## Pd₂Mg₄La (P4₂/mnm, No. 136)
DFT-r2SCAN results
avg. Bader vol. (La): 25.2 Å3
avg. Bader vol. (Mg): 8.2 Å3
avg. Bader vol. (Pd): 45.7 Å3

## pyrite-type ruthenium dioxide
DFT-r2SCAN results
450 nm reflectance: 19 %
550 nm reflectance: 41 %
633 nm reflectance: 57 %
650 nm reflectance: 59 %

## VMoRuPt (Pmmm)
DFT-r2SCAN results
N(EF) including spin-orbit coupling: 0.73 per eV per atom

## C₁₅H₁₈N₂O (P1, No. 1)
r2SCAN+rVV10 results
average volume per atom: 8.7 Å^3/atom

## CuNi₆Sb (P6̄m2, No. 187)
DFT-r2SCAN results
compression modulus: 191 GPa

## Ca₃In₂Se₆O₁₈ (R3̄c, No. 167)
DFT-r2SCAN results
me*: 1.40 m₀

## RaNaBS₃ (C2/m, No. 12)
DFT-r2SCAN results
heat of formation: -1.46 eV per atom

## Co₂Ca₂O₅ (Pbcm, No. 57)
r2SCAN+U results
average Bader charge of Ca: 1.59 e
average Bader charge of Co: 1.56 e
average Bader charge of O: -1.26 e

## Ba2Au5Al5 (Amm2)
DFT-r2SCAN results
450 nm reflectance: 55 %
550 nm reflectance: 54 %
633 nm reflectance: 56 %
650 nm reflectance: 56 %

## HfSrSiO₅ (C2/c, No. 15)
DFT-r2SCAN results
average Bader charge of Sr: 1.66 e
average Bader charge of Hf: 2.75 e
average Bader charge of Si: 3.31 e
average Bader charge of O: -1.54 e

## Au₄SiSb (P1̄, No. 2)
DFT-r2SCAN results
principal EFG component Vzz at the Si site: 2.14 ×10²¹ V/m²
Si-site field-gradient asymmetry parameter: 0.84
principal EFG component Vzz at the Sb site: 15.9 ×10²¹ V/m²
Sb-site field-gradient asymmetry parameter: 0.70
modulus of the antimony nuclear quadrupole coupling e²Qq/h: 208 MHz
frequency of the uppermost Sb NQR line: 57.9 MHz

## Ga₄Cu₅Ca₂ (Fmmm, No. 69)
DFT-r2SCAN results
modulus of the gallium nuclear quadrupole coupling e²Qq/h: 35.3 MHz
frequency of the uppermost Ga NQR line: 18.0 MHz

## Pt7ZnGe2 (I4/mmm)
DFT-r2SCAN results
average volume per atom: 15.9 Å^3/atom

## Pd₂HoGe₂ (I4/mmm, No. 139)
DFT-r2SCAN results
bare Drude plasma energy: 5.53 eV
unscreened plasma energy (minimum over polarisation directions): 4.64 eV
first (lowest) plasmon energy: 14.98 eV
plasmonic figure of merit −ε′/ε″ at 633 nm: 0.41
solar absorptivity of the opaque material: 41 %
visible light transmittance of a 10 nm film: 45 %

## C₁₃H₁₂O₅ (P2₁, No. 4)
r2SCAN+rVV10 results
electron effective mass me* along the a direction: 1.1 m₀
electron mass parallel to the b-axis: 2.4 m₀

## NH₄Li(NH₃)₄PNH₂S₃·NH₃ (P1̄, No. 2)
r2SCAN+rVV10 results
avg. Bader vol. (Li): 3.2 Å3
avg. Bader vol. (P): 8.5 Å3
avg. Bader vol. (N): 17.6 Å3
avg. Bader vol. (H): 3.7 Å3
avg. Bader vol. (S): 32.2 Å3

## Pu₃AuNa₄S₈ (C2/m, No. 12)
DFT-r2SCAN results
heat of formation: -1.56 eV per atom

## ZnGdSbO (P4/nmm, No. 129)
DFT-r2SCAN results
average Bader charge of Gd: 2.03 e
average Bader charge of Zn: 0.35 e
average Bader charge of Sb: -0.99 e
average Bader charge of O: -1.39 e

## PuZn₂HgO₆ (P1, No. 1)
r2SCAN shifted to the HSE06 gap results
refractive index at 589 nm in a direction 57° from the a axis: 2.22
refractive index n at 52° from [010] (λ = 589 nm): 2.23
index of refraction at 589 nm for light polarized 25° from the c-axis: 2.42

## Tl₂UO₄ (thallium uranate) (I4/mmm, No. 139)
DFT-HSE06 results
theoretical minimum direct band gap: 3.36 eV
theoretical electronic band gap Eg with SOC included: 2.58 eV
theoretical direct band gap with SOC: 3.19 eV

## CaNi2(PO4)2 (C2/c)
r2SCAN+U results
elastic constant C11: 143 GPa
elastic constant C12: 73.9 GPa
elastic constant C13: 83.3 GPa
elastic constant C22: 136 GPa
elastic constant C23: 36.5 GPa
elastic constant C33: 120 GPa

## C₅H₄Cl₂Cu₃N₃ (P2₁/m, No. 11)
r2SCAN+rVV10 results
average volume per atom: 12.1 Å^3/atom
measured: volume 12.80 Å³/atom (293 K, diffraction)

## UInS₄ (P2/m, No. 10)
r2SCAN+rVV10 results
net spin moment: 0.00 μ_B/atom

## C₁₃H₁₉NO₄ (P2₁, No. 4)
r2SCAN+rVV10 results
average volume per atom: 7.9 Å^3/atom

## CuK₂HCl₆ (P2₁/c, No. 14)
DFT-r2SCAN results
r2SCAN band gap before spin-orbit correction: 1.07 eV

## K₄HI₂Cl (P2/m, No. 10)
r2SCAN+rVV10 results
electron mass parallel to the b-axis: 0.75 m₀
electron effective mass at 11° from the normal to the ab plane: 0.78 m₀
effective electron mass at 11° to the a direction: 0.93 m₀

## Ga₆Pt₅Ca₃ (Pmmn, No. 59)
DFT-r2SCAN results
calcium 3d density of states at the Fermi energy per eV per calcium atom: 0.35
platinum 5d density of states at the Fermi energy per eV per platinum atom: 0.28
gallium 4s density of states at the Fermi energy per eV per gallium atom: 0.078
gallium 4p density of states at the Fermi energy per eV per gallium atom: 0.50

## Tm₆TeO₁₂ (R3̄, No. 148)
DFT-r2SCAN results
shortest Te–O bond length: 1.94 angstrom
shortest Tm–O bond length: 2.15 angstrom

## FeSi₂ (iron disilicide) (C2/m, No. 12)
DFT-r2SCAN results
electronic density of states at the Fermi level N(EF): 0.31 per eV per atom

## PuU₂PaAs₄ (P2/m, No. 10)
DFT-r2SCAN results
net spin moment: 0.15 μ_B/atom

## Y2Rh2Ge (C2/c)
DFT-r2SCAN results
yttrium 4d density of states at the Fermi energy per eV per yttrium atom: 0.71
rhodium 4d density of states at the Fermi energy per eV per rhodium atom: 0.44
germanium 4s density of states at the Fermi energy per eV per germanium atom: 0.033
germanium 4p density of states at the Fermi energy per eV per germanium atom: 0.47

## TaAsO4 (Pnna)
DFT-HSE06 results
theoretical energy band gap: 4.27 eV